Q: What does GGA-PBEsol give for zinc-blende GaAs [F-43m, No. 216] (+1.2% uniaxial strain along [110]) (remark: without LO-TO splitting)?
A: The top optical phonon is 263 cm-1.
Measurements on unstrained GaAs (F-43m) find a highest zone-centre phonon of 269 cm⁻¹ (far-infrared ellipsometry).

Q: What does GGA-PBEsol give for epsilon-TaN [P-62m, No. 189] (at 6 GPa)?
A: The resistivity from phonons at 300 K (in the basal plane) is 9.992 μΩ cm, the resistivity from phonons at 300 K (along c) is 10.25 μΩ cm, the electron-phonon coupling constant λ is 0.110 and the electrons' mean free path at 300 K is 35.49 nm.
As measured, TaN (ε, P-62m) at ambient pressure has a resistivity of 128 μΩ cm.

Q: What does MACE-MPA-0 (machine-learned potential) give for AlB2-type YB2 (-3.6% biaxial strain in the (0001) plane)?
A: The volume is 11 Å³/atom.
In experiments on unstrained YB2 (P6/mmm), the volume is 12.12 Å³/atom (diffraction).

Task: estimate the GGA-PBEsol result for hexagonal MoWC2 [P-6m2, No. 187].
Answer: lattice constant a 2.895 Å, lattice constant c 5.633 Å, density 12.34 g/cm³ and mean distance to the nearest neighbour 2.185 Å

Task: estimate the GGA-PBEsol result for Li5Mg3 [Cmmm] (remark: doubtful: the cell and its end members may not have kept one structure).
Answer: energy of mixing from Mg and Li in the P63/mmc structure -43.39 meV/atom

Task: estimate the SCAN result for cubic SrF2 [Fm-3m].
Answer: volume 16 Å³/atom
When it is measured, the volume is 16.26 Å³/atom (diffraction).

Task: estimate the r²SCAN result for NiAs-type CuSn (at 4 GPa) (remark: without LO-TO splitting).
Answer: top optical phonon 253 cm-1

Task: estimate the GGA-PBE result for α-CaF2.
Answer: volume 14 Å³/atom
In the lab, CaF2 (Fm-3m) shows a volume of 13.50 Å³/atom (100 K, diffraction).

Task: estimate the PET-MAD-S 1.6 (machine-learned potential) result for zinc-blende BP (-1% uniaxial strain along [110]).
Answer: mean lattice thermal conductivity at 300 K 482.2 W/(m K) and mean lattice thermal conductivity at 300 K with a single isotope of each element 532.5 W/(m K)
In the lab, unstrained BP (zincblende, F-43m) shows a thermal conductivity of 4.6 W/(cm K).

Task: estimate the GGA-PBEsol result for rhombohedral YKS2 [R-3m, No. 166] (+1.5% biaxial strain in the (0001) plane).
Answer: elastic Debye temperature 342.0 K

Task: estimate the vdW-DF2 result for δ-Ni2Al3.
Answer: energy of formation -0.7 eV/atom
In experiments on Ni2Al3 (P-3m1), the formation enthalpy is -282.4 kJ/mol (hexagonal, 298 K).

Task: estimate the r²SCAN result for cubic LiZr [Pm-3m, No. 221] (on the lattice of ZrRu).
Answer: density of states within about 0.2 eV of the Fermi level 0.893 states/eV per atom, mean Fermi velocity 3.675 10⁵ m/s, Drude plasma energy (mean over directions) 4.648 eV and resistivity times mean free path, ρλ (mean over directions) 9.730 10⁻¹⁶ Ω m²